DFT results

Hf2 Se4 Sn1 Te2 (space group P3m1, #156)
functional: r²SCAN+rVV10
remark: doubtful: it includes the strain energy of another functional's geometry
formation energy: -0.98 eV per atom

Ba1 O6 Sn1 Sr1 Zr1 (space group F-43m, #216)
functional: GGA-PBEsol
formation energy: -2.89 eV per atom

Mo2GeSi3 (space group Amm2)
functional: LAK
formation energy: -0.27 eV per atom

Cd1 Mg2 O3 (space group Immm, #71)
functional: GGA-PBE
formation energy: -2.05 eV per atom

Ge1 Si1 Sn2 Te8 (space group Pmmm, #47)
functional: r²SCAN
formation energy: 0.19 eV per atom

Ir2 O6 Pb1 Sr1 (space group P-6m2, #187)
functional: BLYP
remark: doubtful: it includes the strain energy of another functional's geometry
formation energy: -1.30 eV per atom

Ba3 Br8 Ca1 (space group Pm-3m, #221)
functional: GGA-PBE
formation energy: -2.27 eV per atom

Al4 S1 Se3 (space group P3m1, #156)
functional: r²SCAN+D3(BJ)
formation energy: -0.86 eV per atom

Pd1 Sn1 Th1 (space group F-43m, #216)
functional: SCAN
formation energy: -1.03 eV per atom

Sn5Ge3 (space group Cm), Cm order with 75% unlike pairs
functional: r²SCAN+D3(BJ)
remark: doubtful: it includes the strain energy of another functional's geometry
formation energy: 0.06 eV per atom

PbSi5C6 (space group P3m1)
functional: MACE-MPA-0 (machine-learned potential)
formation energy: 0.10 eV per atom

F6 Li3 W1 (space group Fm-3m, #225)
functional: LAK
remark: doubtful: it includes the strain energy of another functional's geometry
formation energy: -2.43 eV per atom

β1-Ni3Si
functional: GGA-PBE
formation energy: -0.45 eV per atom
measured: formation enthalpy -149 kJ/mol (298 K)

Cr1 Fe1 Ni3 Pt3 (space group P-4m2, #115)
functional: GGA-PBE
formation energy: -0.17 eV per atom

CuYS2 (space group I-42d)
functional: GGA-PBE
formation energy: -1.22 eV per atom

Zr10Sn7 (space group P-31m)
functional: PET-OMat-S (machine-learned potential)
formation energy: -0.59 eV per atom

Mg2 Pt1 (space group P6222, #180)
functional: SevenNet-l3i5 (machine-learned potential)
formation energy: -0.67 eV per atom
measured: Mg2 Pt1 (I4/mcm): formation enthalpy -196 kJ/mol (at 298 K, by solution calorimetry)

NaScBi2As2 (space group Pmm2)
functional: GGA-PBE
formation energy: -0.39 eV per atom

Co1 Fe2 Ni2 Pt3 (space group Cmmm, #65)
functional: SevenNet-0 (machine-learned potential)
formation energy: -0.11 eV per atom

Re3MoO12 (space group P4/mmm)
functional: RPBE
remark: doubtful: it includes the strain energy of another functional's geometry
formation energy: -1.56 eV per atom

ScTaInC (space group P-6m2)
functional: GGA-PBEsol
formation energy: -0.62 eV per atom

K2NiF4 (space group I4/mmm)
functional: vdW-DF-cx
remark: not the ground state
formation energy: -2.50 eV per atom

In1 Sb1 (space group Immm, #71)
functional: LDA
formation energy: -0.02 eV per atom
measured: In1 Sb1 (F-43m): formation enthalpy -7.44 kcal/mol (298 K)

Ge2 Pt3 Si1 Ti3 (space group C2221, #20)
functional: GGA-PBEsol
formation energy: -0.94 eV per atom